{"formula": "MgCs2Si", "sg": "Cmcm", "xc": "MACE-MPA-0 (machine-learned potential)", "compression modulus [GPa]": 14}
{"formula": "SrN6", "sg": "Fddd", "xc": "r2SCAN", "compression modulus [GPa]": 43, "measured": "bulk modulus 49.1 GPa"}
{"formula": "Ga2In3Sb5", "sg": "C2", "xc": "SevenNet-l3i5 (machine-learned potential)", "compression modulus [GPa]": 34}
{"formula": "Mg2Pd6B", "sg": "Fm-3m", "xc": "r2SCAN", "compression modulus [GPa]": 153}
{"formula": "Al2MgP2", "sg": "P63/mmc", "case": "at the lattice parameters of MgIn2P2", "xc": "PBEsol", "compression modulus [GPa]": 37}
{"formula": "Cu3NiCa4", "sg": "Pmm2", "xc": "PET-OMat-S (machine-learned potential)", "compression modulus [GPa]": 39}
{"formula": "Au4Ge", "sg": "I4/m", "xc": "HSE06", "compression modulus [GPa]": 128}
{"formula": "Pt7Nb2", "sg": "C2/m", "xc": "PET-OMat-S (machine-learned potential)", "compression modulus [GPa]": 221}
{"formula": "WNbPt2", "sg": "Cmmm", "xc": "SevenNet-l3i5 (machine-learned potential)", "compression modulus [GPa]": 267}
{"formula": "Ir2Ni", "sg": "Cmcm", "xc": "MACE-MPA-0 (machine-learned potential)", "compression modulus [GPa]": 326}
{"formula": "La4Pb2O", "sg": "I4/mmm", "xc": "MACE-MPA-0 (machine-learned potential)", "compression modulus [GPa]": 48}
{"formula": "CuIrS4", "sg": "P2/m", "xc": "r2SCAN", "compression modulus [GPa]": 67}